Within DFT (r2SCAN), the (111) surface of NbPt [Pmma] is found to have a specific surface energy of 2.25 J/m^2.

Within DFT (r2SCAN), the (0001) facet of LiBC [P-6m2] is found to have a specific surface energy of 1.18 J/m^2.

Va_Mn^{0} in MnNiAl2 [P4/mmm] was studied in DFT (r2SCAN), where its net magnetic moment of the vacancy supercell relative to the pristine supercell equals -2.7 μB.

Within DFT (r2SCAN), the (11-20) facet of Mg2HfTa3N6 [P6_3/mcm] is found to have a specific surface energy of 2.18 J/m^2.

Within DFT (r2SCAN), the (001) facet of SrGa2Al2 [I4/mmm] is found to have a WF of 2.90 eV.

Within DD-r2SCANH with spin-orbit coupling, Ba3(PSe4)(PO4) [P-1] is found to have a computed E_gap of 3.03 eV.

Fe6CoAl [P4/mmm] was studied in DFT (r2SCAN), where its shear modulus G equals 90 GPa and its Young modulus equals 231 GPa.

Within r2SCAN+rVV10, Ca2Fe7O11 [C2/m] is found to have a maximum atomic magnetic moment μ_max of 3.59 μB, a saturation magnetisation μ_0M_s of 0.00 T, a modulus of the electron spin polarization P(E_F) of 0.00 % and an energy advantage of parallel spin alignment over the best alternative arrangement of -112 meV per magnetic atom.

Hg3BeS4 [I-42m] was studied in r2SCAN+rVV10, where its mean atomic volume equals 22.1 Å³/atom.

Within DFT (r2SCAN), MnCo5Al4 [P4/mmm] is found to have a shear modulus G of 124 GPa and a Young modulus of 304 GPa.

Within r2SCAN+U, CrTi5Nb18O36 [P3] is found to have a maximum atomic magnetic moment μ_max of 2.39 μB.

Ce2Mg6Si3 [P-62m] was studied in DFT (r2SCAN) (remark: the magnetic order is undecided), where its maximum atomic magnetic moment μ_max equals 1.05 μB, its saturation magnetisation μ_0M_s equals 0.00 T, its modulus of the electron spin polarization P(E_F) equals 0.00 % and its energy advantage of parallel spin alignment over the best alternative arrangement equals -2 meV per magnetic atom.

Within DFT (r2SCAN), quartz-type BAsO4 [P3121] is found to have a theoretical density of 4.00 g/cm³, a ΔE vs. competing phases of 30 meV per atom and a cohesive energy E_c of 5.20 eV atom⁻¹. In experiments on it, the density is 4.004 g/cm³ (high-pressure trigonal, quartz type, calculated from X-ray cell).

Within DFT (r2SCAN), NiIrGa [C2/m] is found to have a lowest antisite pair formation energy of 0.25 eV.

Within DFT (r2SCAN), NiBe2 [Fddd] is found to have a magnetic moment per atom of 0.00 μ_B/atom.

Within r2SCAN, harmonic, wurtzite ZnO is found to have a lowest optical phonon frequency ω_opt(Γ) in r2SCAN (< 0 if imaginary) of 92 cm⁻¹, a highest optical phonon frequency at the Gamma point calculated with r2SCAN without LO/TO splitting of 544 cm⁻¹, a lowest r2SCAN phonon frequency at zone-boundary points q = G/2 (negative if imaginary) of 69 cm⁻¹, a max. imag. phonon freq. (r2SCAN, listed as negative, 0 if none) of 0 cm⁻¹, a highest lattice vibrational frequency from the r2SCAN meta-GGA of 566 cm⁻¹ and a r²SCAN mean phonon frequency of 318 cm⁻¹. Experiment gives ZnO (P63mc) a highest zone-centre phonon of 551.7 cm⁻¹ (single crystal, 10 K, inelastic neutron scattering).